DFT results

Compound & Space group & Case & Method & Remark & Highest zone-center phonon frequency [cm-1] & measured \\
\hline
inverse spinel magnesium gallate & Imma, #74 & - & PBEsol & without LO-TO splitting & 707 & MgGa2O4 (alloy, Fd-3m): highest zone-centre phonon = 752.2 cm⁻¹ (Raman) \\
TaAgCo₄ & F-43m, #216 & at the lattice parameters of TaRhCo₄ & PET-OMat-S (machine-learned potential) & without LO-TO splitting & 367 & - \\
InAl₃As₄ & Pmm2, #25 & - & PBEsol & without LO-TO splitting & 369 & - \\
Ni₂CuIn₃ & P-3m1, #164 & - & r²SCAN & without LO-TO splitting & 179 & - \\
gray antimony (Sb) & - & +0.5% biaxial strain parallel to (11-20) & PBEsol & without LO-TO splitting & 141 & unstrained Sb (rhombohedral beta-antimony, R-3m): highest zone-centre phonon = 150.1 cm⁻¹ (Raman microscopy) \\
Fe₅Al₃ & Im-3m, #229 & - & MACE-MPA-0 (machine-learned potential) & without LO-TO splitting & 366 & - \\
Ga₄Al₂N₄SbP & Cm, #8 & - & PET-OMat-S (machine-learned potential) & without LO-TO splitting & 647 & - \\
Sc6AlGaSi4 & C2/m & -1.6% biaxial strain in the (001) plane & r²SCAN & without LO-TO splitting & 408 & - \\